Simulation summary

## monoclinic AlFe5 (C2/m, #12)
r²SCAN results
maximum on-site magnetic moment: 2.75 μB
magnetic polarization J: 2.03 T
absolute value of the spin polarization at E_F: 47 %
ferromagnetic stabilization energy relative to the lowest competing magnetic order: 54 meV per magnetic atom

## Y5Pd2Cd (I4/mcm)
r²SCAN results
remark: the magnetic order is undecided
maximum on-site magnetic moment: 0.07 μB
magnetic polarization J: 0.04 T
absolute value of the spin polarization at E_F: 3 %
ferromagnetic stabilization energy relative to the lowest competing magnetic order: 4 meV per magnetic atom

## tetragonal BiSn2Ca5 (I4/mcm, #140)
r2SCAN+rVV10 results
maximum on-site magnetic moment: 0.05 μB
magnetic polarization J: 0.00 T

## monoclinic FeZnLuO4 (P21/m, #11)
HSE06 results
maximum on-site magnetic moment: 3.86 μB
magnetic polarization J: 0.00 T
ferromagnetic stabilization energy relative to the lowest competing magnetic order: -85 meV per magnetic atom

## wurtzite MnO
r2SCAN+U results
maximum on-site magnetic moment: 4.01 μB
magnetic polarization J: 0.00 T
ferromagnetic stabilization energy relative to the lowest competing magnetic order: -139 meV per magnetic atom
measured: MnO (Fm-3m): ordered moment 5 μB (for Mn, neutron diffraction)

## Sr2FeSbO6 (C2/m)
r2SCAN+rVV10 results
maximum on-site magnetic moment: 3.90 μB
magnetic polarization J: 0.00 T
ferromagnetic stabilization energy relative to the lowest competing magnetic order: -63 meV per magnetic atom

## orthorhombic OsLa3O7 (Cmcm, #63)
r²SCAN results
maximum on-site magnetic moment: 1.31 μB
magnetic polarization J: 0.00 T
ferromagnetic stabilization energy relative to the lowest competing magnetic order: -61 meV per magnetic atom
measured: ordered moment 1.7 μB (for Os, at 5 K, by neutron diffraction, on a powder)

## rhombohedral FeBiO3 (R3c, #161)
r2SCAN+U results
maximum on-site magnetic moment: 3.90 μB
magnetic polarization J: 0.00 T
ferromagnetic stabilization energy relative to the lowest competing magnetic order: -210 meV per magnetic atom
measured: ordered moment 4.11 μB (rhombohedrally distorted perovskite, single crystal, for Fe); FeBiO3 (R3c): saturation magnetisation 0.0013 T (298 K, approximate, epitaxial film of an antiferromagnet)

## monoclinic GaAu3U2 (C2/c, #15)
r²SCAN results
maximum on-site magnetic moment: 2.52 μB
magnetic polarization J: 0.00 T
absolute value of the spin polarization at E_F: 0.00 %
ferromagnetic stabilization energy relative to the lowest competing magnetic order: -23 meV per magnetic atom

## triclinic Mo12Zn7Cu8O48 (P1, #1)
r²SCAN results
remark: the magnetic order is undecided
maximum on-site magnetic moment: 0.41 μB
magnetic polarization J: 0.02 T
absolute value of the spin polarization at E_F: 100 %
ferromagnetic stabilization energy relative to the lowest competing magnetic order: 1 meV per magnetic atom

## triclinic RhAg18N6Se5O18 (P1, #1)
r²SCAN results
maximum on-site magnetic moment: 0.24 μB
magnetic polarization J: 0.00 T
ferromagnetic stabilization energy relative to the lowest competing magnetic order: -4 meV per magnetic atom

## monoclinic GeV3O9 (Cc, #9)
r2SCAN+U results
remark: the magnetic order is undecided
maximum on-site magnetic moment: 0.57 μB
magnetic polarization J: 0.06 T
ferromagnetic stabilization energy relative to the lowest competing magnetic order: 1 meV per magnetic atom

## ScWO4 (P2/c)
r2SCAN+U results
maximum on-site magnetic moment: 0.40 μB
magnetic polarization J: 0.00 T
ferromagnetic stabilization energy relative to the lowest competing magnetic order: -9.9 meV per magnetic atom

## orthorhombic IrMoTi3 (Cmcm, #63)
r²SCAN results
maximum on-site magnetic moment: 0.50 μB
magnetic polarization J: 0.00 T
absolute value of the spin polarization at E_F: 0.00 %
ferromagnetic stabilization energy relative to the lowest competing magnetic order: -6 meV per magnetic atom

## rhombohedral NiF3 (R-3, #148)
r²SCAN results
maximum on-site magnetic moment: 1.57 μB
magnetic polarization J: 0.27 T
ferromagnetic stabilization energy relative to the lowest competing magnetic order: 12.2 meV per magnetic atom

## monoclinic EuKAsSe3 (P21/c, #14)
r2SCAN+rVV10 results
remark: the magnetic order is undecided
maximum on-site magnetic moment: 6.81 μB
magnetic polarization J: 0.49 T
ferromagnetic stabilization energy relative to the lowest competing magnetic order: 0.0 meV per magnetic atom